Simulation summary

| Compound | Symmetry | System | lab value | Functional | Remark | Result |
|---|---|---|---|---|---|---|
| Ni3CoRb2F10 | P-1, #2 | - | - | PBE+U | - | calculated k-mesh bandgap (can be wider than the actual bandgap, values under 0.1 eV given as 0) 2.46 eV |
| Tl3SbS3 | R3m | - | - | WC | - | ΔEf -0.32 eV/atom |
| Pt3W | I4/mmm, #139 | (001)-plane biaxial strain: -1.5% | - | PW91 | - | mean density of states in a window of roughly ±0.2 eV centred on EF 0.646 states/eV per atom; Fermi velocity averaged over the Fermi surface 4.678 10⁵ m/s |
| Ta8C3N5 | Pmmm, #47 | ordering with Pmmm symmetry, 54% of pairs unlike | - | MACE-MPA-0 (machine-learned potential) | - | ΔE relative to the Pmmm ordered structure (58% unlike pairs) 14.14 meV atom⁻¹ |
| Pd3Rb2S4 | Fmmm, #69 | with the lattice vectors of Rb2Pt3S4 | - | GGA-PBE | - | calculated electronic band gap 1.17 eV |
| Zn3HgS4 | Pm, #6 | (010)-plane biaxial strain: +3% | - | GGA-PBEsol | without LO-TO splitting | top zone-centre optical mode 321 cm-1 |
| ScBa2TaO6 | Pmm2 | - | - | GGA-PBE | doubtful | effective mass of electrons 0.62 m0 |
| AuNaTe | P6_3/mmc, #194 | +1% strain applied along the [0001] axis | unstrained AuNaTe (P63/mmc): volume 25.54 Å³/atom (diffraction) | vdW-DF | - | volume 28.5 Å³ per atom |
| NbTiN2 | C2/m, #12 | - | - | r²SCAN | doubtful: it includes the strain energy of another functional's geometry | ΔEf -1.52 eV/atom |
| PdMoSe4 | P2/m | on the lattice of PtMoSe4 | - | rev-vdW-DF2 | - | mean density of states in a window of roughly ±0.2 eV centred on EF 0.668 states/eV per atom |
| HgTe | P3221 | +0.5% biaxial strain in the (0001) plane | unstrained HgTe (F-43m): electronic permittivity 14 (reststrahlen reflectivity), refractive index 3.7 | GGA-PBE | doubtful | average ε∞ 13.72; orientationally averaged refractive index in the long-wavelength limit 3.704 |
| rutile SnO2 | P42/mnm | - | - | DFT-LDA | - | minimum optical phonon frequency ω_min at the Γ point (imaginary modes negative) 30.65 cm-1 |
| AlInTi4C2 | P-6m2, #187 | - | - | GGA-PBE | - | mean density of states in a window of roughly ±0.2 eV centred on EF 0.329 states/eV per atom |
| BiFeSbTe4 | - | 2D form | - | DFT-LDA | - | magnetic moment 0.51 Bohr magnetons per atom |
| In2SbBi | P2_1/m, #11 | - | - | GGA-PBE | - | mean density of states in a window of roughly ±0.2 eV centred on EF 0.297 states/eV per atom |
| NbTaAl2O8 | Cm, #8 | (010)-plane biaxial strain: +2.4%, cell clamped out of plane | - | SevenNet-l3i5 (machine-learned potential) | - | strain energy per atom 17.05 meV atom⁻¹; mean in-plane stress σ∥ (positive = tensile) 8.789 GPa |
| SnWS2Se2 | P-6m2 | - | - | PBE+D3(BJ) | - | ΔEf -0.35 eV/atom |
| PtMnO3 | R3c, #161 | - | - | GGA-PBEsol | - | calculated electronic band gap 0.00 eV |
| Hf3Zr4N7 | C2/m, #12 | (001)-plane biaxial strain: +3%, cell clamped out of plane | - | vdW-DF | - | mean density of states in a window of roughly ±0.4 eV centred on EF 0.316 states/eV per atom |
| Ni2Co3Fe | P3m1, #156 | - | - | GGA-PBEsol | - | volume 10.5 Å³ per atom |
| CoAl2 | P-3m1 | - | - | PET-OMat-S (machine-learned potential) | - | GH 51.22 GPa; VRH-averaged elastic modulus E 133.9 GPa; C11 179.9 GPa; C12 102.8 GPa; C13 52.02 GPa; C33 272.5 GPa |
| Pt3Fe3TaSc | P-4m2, #115 | (001)-plane biaxial strain: -1% | - | GGA-PBE | - | mean density of states in a window of roughly ±0.2 eV centred on EF 0.584 states/eV per atom; degree of spin polarisation around EF -84.62 %; max. atomic spin moment ms 2.283 μB; strain energy per atom 2.577 meV atom⁻¹; mean in-plane stress σ∥ (positive = tensile) -2.962 GPa |
| CaF2-type cobalt disilicide | - | (111)-plane biaxial strain: -1% | - | GGA-PBEsol | - | minimum optical phonon frequency ω_min at the Γ point (imaginary modes negative) 344.2 cm-1 |
| ferberite (iron(II) tungstate) | P2/c, #13 | applied [100]–[010] shear of +0.75% | unstrained FeWO4 (P2/c): ordered moment 4.75 μB (for Fe, 30 K, neutron powder diffraction) | GGA-PBEsol | - | mean density of states in a window of roughly ±0.4 eV centred on EF 0.466 states/eV per atom; degree of spin polarisation around EF -99.57 %; max. atomic spin moment ms 3.542 μB; strain energy per atom 0.093 meV atom⁻¹; τ_shear 0.377 GPa |